According to HSEsol, CeIn₃ (Pm3̄m, no. 221) has a cell length a of 4.667 angstrom. In the lab, it shows a = 4.687 Å.
At the revPBE+D3 level, Be₂(BO₃)(OH) (Pbca, no. 61) shows an average volume per atom of 8.2 Å³/atom. In the lab, it shows a volume of 8.27 Å³/atom (diffraction).
According to PBE+D3, pyrochlore Y2Ti2O7 (Fd-3m) has a cell length a of 10.095 angstrom. Experiment gives Y2Ti2O7 (Fd-3m) a = 10.09 Å (pyrochlore, X-ray diffraction).
At the PBEsol level, LaNi₁₂B₆ (Cmc2₁, no. 36) shows a speed of sound for longitudinal waves of 6.61 km/s, a speed of sound (shear) of 3.59 km/s and a Debye temp. of 552 K.
At the RPBE level, manganese distannide (I4/mcm, no. 140) shows a formation energy of 0.03 eV atom⁻¹. As measured, MnSn2 (I4/mcm) has a formation enthalpy of -27.4 kJ/mol (tetragonal, 298 K).
At the MS2 level, indium monobromide (Cmcm, no. 63) shows an average volume per atom of 31.5 Å³/atom. Experiment gives it a volume of 32.67 Å³/atom (diffraction).
According to OFR2, TlAsSe₂ (P2₁/c, no. 14) has a cell length a of 6.234 angstrom, a lattice parameter b of 23.624 angstrom, a c of 12.401 angstrom and an interaxial angle β of 108.62 °.
At the PBE+U level, pyrite-type nickel diselenide shows a spin contribution to the Ni magnetic moment of 1.46 Bohr magnetons.